DFT results

In the lab, undoped Al2O3 (α, R-3c) shows a band gap of 8.8 eV (direct). O-site N (N(O)) in sapphire (alumina) (1 in 24) was studied in HSE06@PBE, where its computed largest eigenvalue gap in the neighborhood of the Fermi level equals 4.064 eV, its computed E_gap (HOMO-LUMO) equals 2.870 eV, its total spin magnetic moment of the cell equals 1 μ_B and its largest on-site spin moment equals 0.267 μ_B. SnSi7Ge7C (R3m) was studied in MACE-MPA-0 (machine-learned potential), where its mean atomic volume equals 21 A^3/atom. Ge-site Pb (Pb(Ge)) in a sheet of GeSe (germanium selenide) (1 in 16) was studied in HSE06@PBE, where its computed largest eigenvalue gap in the neighborhood of the Fermi level equals 1.387 eV and its computed E_gap (HOMO-LUMO) equals 1.387 eV. Experiment gives CeO2 (Fm-3m) a smallest direct gap of 3.37 eV (fluorite, powder, diffuse reflectance). Within PBE, cubic ceria is found to have a computed minimum direct band gap of 1.940 eV. O4RuW (100) (Cmmm, orthorhombic) (10.2 Å film) was studied in PET-MAD-S 1.6 (machine-learned potential), where its surface energy per unit area equals 1.7 J m-2. Within r2SCAN, N5Ti4V (001) (Immm, orthorhombic) (7.4 Å film) is found to have a mean NN distance of 2.014 angstrom, a slab thickness between the outermost nuclei of 5.837 angstrom and a minimum distance between any two atoms of 1.969 angstrom. A neutral missing In atom (v(In)) in AgCuIn4 (I422, tetragonal) (24-atom cell, from the pure elements) was studied in PBEsol, where its defect formation energy equals 0.8 eV. Within LDA, the (100) surface of GaAl2N2As (I-4m2) (5.1 Å film) is found to have a mean NN distance of 1.959 angstrom, a slab thickness between the outermost nuclei of 4.519 angstrom and a minimum distance between any two atoms of 1.843 angstrom.